DFT results

Compound & Space group & Case & Theory & Remark & Result & observed \\
\hline
AlPSiS & P3m1 & - & r2SCAN+D3(BJ)-ATM & - & hole mass (harmonic mean over directions) 0.577 m_e & - \\
SrNiSn$_2$Ge & I4mm & neutral vacancy on the Sr sublattice (VSr), 25-atom simulation cell & AM05 & - & density of states within about 0.4 eV of the Fermi level 0.396 states/eV per atom & - \\
(001)-oriented Ti$_5$Mo surface & P$\bar{1}$ & 13.2 Å thick film & optPBE-vdW & - & work function 4.38 eV & - \\
(110)-oriented HfNH surface & F$\bar{4}$3m & 10.4 Å thick film & TASK & - & calculated band gap 2.93 eV & - \\
BaCuSn & P$\bar{6}$m2 & Co substitutional on Cu (CoCu), 1 in every 8 substituted & PBEsol+DMFT & - & largest lasting moment of a d shell in the paramagnet 1.227 μB; largest instantaneous moment of a d shell 1.657 μB & - \\
ZrSnPtS$_6$ & P3m1 & In substitutional on Zr (InZr), 1 in every 4 substituted & r2SCAN+D3(BJ) & - & lattice constant a 3.633 Å; lattice constant c 16.51 Å; mean distance from the doped site to its 6 nearest neighbours 2.605 Å; change in volume per atom -1.847 % & - \\
Y3PdCu2 & P4/mmm & (110) surface, 4.9 Å film & DFT-HSE06 & - & calculated band gap 0.00 eV & - \\
ZrS & P4/nmm & - & r2SCAN+SOC & - & density of states within about 0.4 eV of the Fermi level 0.594 states/eV per atom & - \\
K2GeF6 & Fm-3m & (110) surface, 11.6 Å film & r2SCAN+rVV10 & - & ionization potential 9.08 eV & - \\
(010)-oriented Pb$_2$SnS$_3$ surface & Pmmn & 12.4 Å thick film & DFT-r2SCAN & - & ionization potential 4.33 eV & - \\
MgSc$_6$SnN$_8$ & P$\bar{4}$2m & S substitutional on N (SN) (next to 1 Mg and 3 Sc), 1 in every 16 substituted & DFT-HSE06 & - & calculated widest gap near the Fermi level 2.363 eV; calculated gap between filled and empty levels 0.000 eV & - \\
Sr$_3$Zn$_8$Ga$_3$ & P$\bar{1}$ & neutral vacancy on the Zn sublattice (VZn) (8-fold site), pure-element reservoirs, 28-atom supercell & DFT-r2SCAN & doubtful: a label or description may not fit the structure that was computed & formation energy 0.85 eV & - \\
Mn3Al2Si3 & P-1 & Sb substituting for Si (next to 1 Al and 6 Mn), 1 in 12 & DFT-r2SCAN & doubtful & lattice constant a 4.678 Å; lattice constant b 6.457 Å; lattice constant c 7.637 Å; mean distance from the doped site to its 7 nearest neighbours 2.534 Å; change in volume per atom 3.661 % & - \\
V2MoCr & Fm-3m & (110) surface, 6.3 Å film & DFT-r2SCAN & - & surface energy 3.08 J/m² & - \\
BaMg2Au & Cmcm & - & DFT-PBEsol & - & bulk modulus 35 GPa & - \\
Cd3Zn3S2Se4 & Pm & Cl substituting for S (next to 2 Cd and 2 Zn), 1 in 4 & DFT-PBEsol & - & substitution energy 0.89 eV & - \\
YTaN$_2$O & Pmc2$_1$ & - & DFT-PBEsol & - & calculated widest gap near the Fermi level 2.385 eV; calculated gap between filled and empty levels 2.385 eV & YTaN2O (alloy, Pnma): band gap 2.1 eV (diffuse reflectance) \\
c-In$_2$O$_3$ & - & Sr substitutional on In (SrIn) (site 2 of 2), 1 in every 16 substituted & DFT-r2SCAN & - & calculated widest gap near the Fermi level 1.716 eV; calculated gap between filled and empty levels 0.000 eV & undoped In2O3 (Ia-3): band gap 2.7 eV \\
MgHfPt$_2$Bi$_2$ & Fdd2 & neutral Pt antisite on the Mg site (PtMg), pure-element reservoirs, 24-atom supercell & optPBE-vdW & doubtful: it includes the strain energy of another functional's geometry & formation energy 2.20 eV & - \\
(100)-oriented K$_2$MgGeSe$_4$ surface & I$\bar{4}$2m & 11.9 Å thick film & PBEsol+D3(BJ) & - & ionization potential 5.77 eV & - \\
Nb6Mo5Al & Immm & - & PET-MAD-S 1.6 (machine-learned potential) & - & lowest optical phonon at the zone centre (negative if imaginary) 129.6 cm⁻¹ & - \\
α-Cu$_3$V$_2$O$_8$ & - & Ag substitutional on Cu (Ag$_\text{Cu}$) (5-fold site), 1 in every 6 substituted & GAM & - & net spin moment of the cell 3.998 μB; largest spin moment on one atom 0.542 μB & - \\
Ca$_2$RhIr$_3$Sn$_4$ & C222 & As substitutional on Sn (AsSn) (site 2 of 3), 1 in every 12 substituted & r2SCAN+SOC & doubtful: it includes the strain energy of another functional's geometry & substitution energy -0.13 eV & - \\
ordered SrAg$_2$In$_{1.5}$Al$_{0.5}$ & P$\bar{4}$m2 & neutral Al antisite on the Ag site (AlAg) (site 3 of 3), pure-element reservoirs, 30-atom supercell & r2SCAN+SOC & doubtful: it includes the strain energy of another functional's geometry & formation energy -0.02 eV & - \\
GaVO4 & C2/m & - & DFT-PBEsol & - & volume 11.3 Å³ per atom & - \\
(11$\bar{2}$0)-oriented Ga$_4$BP$_4$Sb surface & R3m & 5.7 Å thick film & DFT-r2SCAN & - & work function 4.74 eV & - \\
(10$\bar{1}$0)-oriented AuRhO$_2$ surface & P6$_3$/mmc & 5.3 Å thick film & DFT-r2SCAN & - & ionization potential 5.13 eV & - \\
(001)-oriented Pd$_8$CuGe$_2$ surface & Immm & 5.7 Å thick film & DFT-r2SCAN & - & mean distance to the nearest neighbour 2.550 Å; distance between the film's outermost nuclei 3.952 Å; shortest distance between two atoms 2.475 Å & - \\
Mg2WRh3 & P4/mmm & Zn substituting for Mg, 1 in 8 & r2SCAN+SOC & - & density of states within about 0.4 eV of the Fermi level 0.581 states/eV per atom & - \\
MnAsS4 & C2/m & sheet, 2 layers & rVV10 & - & net magnetic moment 0.35 μB per atom & - \\
RhPt$_2$Cu$_5$ & I4/mmm & neutral Rh antisite on the Cu site (RhCu) (next to 6 Cu, 4 Pt and 2 Rh), pure-element reservoirs, 32-atom supercell & GAM & doubtful: it includes the strain energy of another functional's geometry & formation energy 0.33 eV & - \\
La2Ir4Sn3Ge & P-4m2 & neutral Ir vacancy (site 3 of 3), 30-atom cell, from the pure elements & r2SCAN+SOC & doubtful: it includes the strain energy of another functional's geometry & formation energy 0.81 eV & - \\